{"formula": "Cd2Zn2STe3", "sg": "Pm", "case": "Al substituting for Zn (next to 4 Te), 1 in 8", "xc": "HSE06 hybrid DFT", "calculated max. energy gap near EF [eV]": 1.636, "calculated energy separation between the highest filled and lowest empty states [eV]": 0.000}
{"formula": "Sr9Sn3O2", "sg": "#164", "case": "Sr-site Ca (14-fold site), Ca doping level: 11.1%", "xc": "HSE06 hybrid DFT", "calculated max. energy gap near EF [eV]": 0.300, "calculated energy separation between the highest filled and lowest empty states [eV]": 0.300}
{"formula": "Sn3Si5Ge8", "sg": "#82", "xc": "r2SCAN meta-GGA", "calculated max. energy gap near EF [eV]": 0.644, "calculated energy separation between the highest filled and lowest empty states [eV]": 0.644}
{"formula": "Sn3Ge2Se10", "sg": "#2", "xc": "HSE06+D3(BJ)", "calculated max. energy gap near EF [eV]": 0.783, "calculated energy separation between the highest filled and lowest empty states [eV]": 0.783}
{"formula": "HP2-SiS2", "sg": "#14", "case": "Si-site Re (site 3 of 3), substituted fraction x = 1/12", "xc": "vdW-DF-cx", "remark": "doubtful", "calculated max. energy gap near EF [eV]": 1.058}
{"formula": "Mg5CrSi6O18", "sg": "#2", "case": "intermediate pair configuration", "xc": "HSEsol", "calculated max. energy gap near EF [eV]": 3.577, "calculated energy separation between the highest filled and lowest empty states [eV]": 3.577, "M_tot per cell [μB]": 8, "largest local spin magnetic moment μ_spin [μB]": 3.311}
{"formula": "SrBi2HfO6", "sg": "#146", "case": "neutral O interstitial, calculated in a cell of 30 atoms", "xc": "optPBE-vdW", "calculated max. energy gap near EF [eV]": 2.748, "calculated energy separation between the highest filled and lowest empty states [eV]": 2.748}
{"formula": "orthorhombic BeSiN2", "case": "Si-site Pt, substituted fraction x = 1/8", "xc": "HSE06 hybrid DFT", "calculated max. energy gap near EF [eV]": 2.929, "calculated energy separation between the highest filled and lowest empty states [eV]": 1.596}
{"formula": "Ga3Al5As8", "sg": "#25", "case": "Ga-site In (site 1 of 2), substituted fraction x = 1/6", "xc": "r2SCAN meta-GGA", "calculated max. energy gap near EF [eV]": 1.646, "calculated energy separation between the highest filled and lowest empty states [eV]": 1.646}
{"formula": "GdAlO3 perovskite", "sg": "#62", "observed": "optical gap = 7.08 eV (host exciton energy), ordered moment = 6.1 μB (for Gd, below 0.83 of the Néel temperature, neutron diffraction)", "xc": "r2SCAN0", "calculated max. energy gap near EF [eV]": 7.628, "calculated energy separation between the highest filled and lowest empty states [eV]": 7.628, "largest local spin magnetic moment μ_spin [μB]": 6.960}
{"formula": "Na6S2O9", "sg": "#139", "xc": "MS-B86bl", "calculated max. energy gap near EF [eV]": 3.763, "calculated energy separation between the highest filled and lowest empty states [eV]": 3.763}
{"formula": "LaCu2BiO2Se2", "sg": "P4mm", "case": "Sb substituting for Bi, 1 in 4", "xc": "PBEsol+U", "calculated max. energy gap near EF [eV]": 0.474, "calculated energy separation between the highest filled and lowest empty states [eV]": 0.474}